Simulation summary

## CrSbF$_{6}$ (space group R$\bar{3}$, No. 148)
PET-OMat-S (machine-learned potential) results
volume: 16.9 A^3/atom

## CuPbBi (space group F-43m)
DFT-r2SCAN results
volume: 25.7 A^3/atom

## Co$_{2}$Sn$_{3}$Pb (space group Fmm2, No. 42)
DFT (LDA) results
volume: 17.8 A^3/atom

## tetragonal AgBa2CuF2Te2 (space group P-4m2, no. 115)
DFT-PBEsol results
volume: 23.0 A^3/atom

## Au2Al (space group C2/m)
SG4 results
remark: doubtful: it relaxed to a cell whose proportions differ from the given one's by over 8%
volume: 16.5 A^3/atom

## LiAg2NbSeS3 (space group Cm)
DFT-HSE06 results
volume: 28.8 A^3/atom

## InAl$_{3}$N$_{3}$As (space group Pm, No. 6)
DFT-PBEsol results
volume: 14.1 A^3/atom

## cubic diamond (C), +1.2% (110) biaxial strain
DFT-r2SCAN results
volume: 5.8 A^3/atom
lab value: unstrained C (Fd-3m): volume 5.67 Å³/atom (diffraction)

## CoIr3Sb4Te4 (space group R3), -2.4% biaxial strain in the (0001) plane
SCAN+rVV10 results
volume: 20.4 A^3/atom

## ordered Sn$_{0.5}$Si$_{0.5}$O$_{2}$ (space group Cmmm, No. 65), +2% (010) biaxial strain
OFR2 results
volume: 10.3 A^3/atom

## Ti$_{6}$TaSiC$_{4}$ (space group P$\bar{6}$m2, No. 187)
DFT (LDA) results
volume: 11.9 A^3/atom

## Pd$_{2}$InF$_{8}$ (space group C2/m, No. 12), +1% [010] uniaxial strain
PET-MAD-S 1.6 (machine-learned potential) results
volume: 13.6 A^3/atom

## ordered Sn$_{0.125}$Ge$_{0.125}$Si$_{0.75}$ (space group R3, No. 146)
GFN1-xTB (tight binding) results
volume: 20.9 A^3/atom

## ZrPd2In (space group Fm-3m)
revTPSS results
volume: 17.5 A^3/atom

## Zr$_{2}$Al (space group I4/mcm, No. 140), +3% [100] uniaxial strain
DFT-r2SCAN results
volume: 21.2 A^3/atom

## Sc$_{2}$CoNi$_{5}$B$_{4}$ (space group Cmmm, No. 65)
r²SCAN+rVV10 results
volume: 10.2 A^3/atom